Simulation summary

Na4HgP2 [No. 166], P-site C (C_P), 1 out of 8 / DFT (PBEsol) / substitution energy: 4.5 eV
YAlInN3 [No. 156] / DFT (PBE) (remark: doubtful: it includes the strain energy of another functional's geometry) / formation energy: -0.9 eV/atom
ThGaSi [I-4m2], (100) surface, 4.2 Å film / r²SCAN+D3(BJ)-ATM (remark: doubtful) / density of states within about 0.2 eV of the Fermi level: 0.249 states/eV per atom
CuAu-ordered In0.5Ga0.5P / DFT (r2SCAN) / theoretical band gap: 1.4 eV [observed: In0.5Ga0.5P (alloy, F-43m): band gap = 1.9 eV (295 K)]
Hf2ZrTiO8 [I-4] / MACE-MPA-0 (machine-learned potential) / energy of mixing from Zr3TiO8 and Hf3TiO8 in the I-42m structure: 0.096 meV/atom
MgLiBi [No. 216] / BLYP / density of states within about 0.2 eV of the Fermi level: 0.247 states/eV per atom / mean Fermi velocity: 6.400 10⁵ m/s
WMoSi4 [C2/m], (100) surface, 15.6 Å film / DFT (r2SCAN) / surface energy: 2.6 J/m2
ordered Ba3Hf0.5Ti0.5O5 [No. 121] / DFT (PBE) (remark: doubtful: the cell and its end members may not have kept one structure) / energy of mixing from Ba3TiO5 and Ba3HfO5 in the I4/mcm structure: 4.468 meV/atom
ordered Zn2Ge0.5Si0.5O4 [No. 156], O-site F (F_O) (site 3 of 4), 1 out of 16 / DFT (PBEsol) / lattice constant a: 6.031 Å / lattice constant c: 5.031 Å / mean distance from the doped site to its nearest neighbour: 1.674 Å / change in volume per atom: 3.439 %
Pb4C3Ge [No. 215] / MACE-MPA-0 (machine-learned potential) / volume: 22 Å³/atom
CoCuSn2 [P-3m1] / DFT (r2SCAN) / lattice constant a: 3.998 Å / lattice constant c: 5.087 Å
TiBrCl [P4/nmm], (100) surface, 9.2 Å film / DFT (PBE) (remark: doubtful: the cells may differ in a second way, such as a distortion that only some of them made, so their differences needn't come from the stated change) / ionization potential: 3.6 eV
AgGaTe2 [No. 122] / DFT (r2SCAN) / shear modulus (Hill average): 18.13 GPa / Young's modulus (Hill average): 48.14 GPa / elastic constant C11: 63.13 GPa / elastic constant C12: 37.99 GPa / elastic constant C13: 39.39 GPa / elastic constant C33: 58.91 GPa
BaSrBi [Imm2] / HSEsol (remark: doubtful: the step to a band edge, which was taken from another method's bands, may not hold here) / theoretical band gap: 0.0 eV
GaN, (110) film, ≈8 Å thick, Ga → Al substitution at the outermost Ga sites / DFT (LDA) / ionization potential: 5.6 eV
RuNi [R-3m], (11-20) surface, 7.9 Å film / DFT (PBE) / density of states within about 0.2 eV of the Fermi level: 1.851 states/eV per atom
TiNbCN [No. 160] / DFT (PBEsol) / volume: 10 Å³/atom
In2AlGa2As5 [P1] / DFT (PBEsol) / hole mass (harmonic mean over directions): 0.066 m_e / energy of mixing from In2Ga3As5 and In2Al3As5 in the C2 structure: 1.235 meV/atom
ordered Mg0.5Cd1.5PbO4 [No. 166] / PBE+D3(BJ) (remark: doubtful: it includes the strain energy of another functional's geometry) / energy of mixing from Cd2PbO4 and Mg2PbO4 in the Fd-3m structure: 24.14 meV/atom
HfZrS2Se2 [P3m1] / r²SCAN+rVV10 / theoretical widest gap near the Fermi level: 0.741 eV / theoretical gap between filled and empty levels: 0.741 eV
NiCu [No. 187] / DFT (PBEsol) (remark: doubtful) / largest spin moment on one atom: 0.135 μB
ordered GaSe0.5S0.5 [No. 164], neutral Li interstitial (Li_i), 48-atom supercell, elemental reference states / DFT (LDA) (remark: doubtful: it includes the strain energy of another functional's geometry) / formation energy: -0.4 eV
LaLuO3, (11-20) film, about 8 Å thick (on the ordered crystal's own axes) / SCAN / theoretical band gap: 3.3 eV
ordered Mg0.5Zn0.5Cl2 [No. 12] / PET-MAD-S 1.6+D3(BJ) (machine-learned potential) / bulk modulus: 25 GPa
orthorhombic Ca2Sn, (001) surface plane, 19.2 Å thin film / DFT (r2SCAN) (remark: doubtful: it includes the strain energy of another functional's geometry) / surface energy: 1.1 J/m2
ordered Ge2.5Si0.5N4 [No. 82], neutral missing Ge atom (v_Ge) (site 1 of 2), 28-atom supercell, elemental reference states / WC (remark: doubtful: it includes the strain energy of another functional's geometry) / formation energy: 8.0 eV
1T-HfS2 [No. 164], sheet, 2-layer slab / DFT (PBE) / hole mass (harmonic mean over directions): 0.259 m_e
Mg3PbO4 [No. 107] / SevenNet-l3i5+D3(BJ) (machine-learned potential) / highest zone-centre vibration of the computed cell: 588.4 cm⁻¹
ordered Cd0.25Zn0.75S0.75Se0.25 [No. 156], neutral Se antisite on the S site (Se_S) (next to 3 Cd and 1 Zn), (0001) biaxial strain ε = +3% (indexed on the ordered crystal's axes), 32 atoms per cell, elemental reference states / DFT (PBEsol) / formation energy: 0.3 eV
ordered Hf1.5Zr0.5CN [No. 25], neutral missing Hf atom (v_Hf) (site 2 of 3), cell size N_atoms = 32 / DFT (r2SCAN) / density of states within about 0.4 eV of the Fermi level: 0.151 states/eV per atom
ordered Ge1.5Si1.5C [No. 156], neutral missing Ge atom (v_Ge) (next to 1 C), cell size N_atoms = 32 / GFN1-xTB (tight binding) / density of states within about 0.4 eV of the Fermi level: 0.209 states/eV per atom
ordered Al0.75In0.25N [No. 215], neutral missing N atom (v_N), cell size N_atoms = 32 / DFT (PBE) / mean outward shift of the defect site's first shell of neighbours: 0.014 Å / largest shift of a host atom: 0.417 Å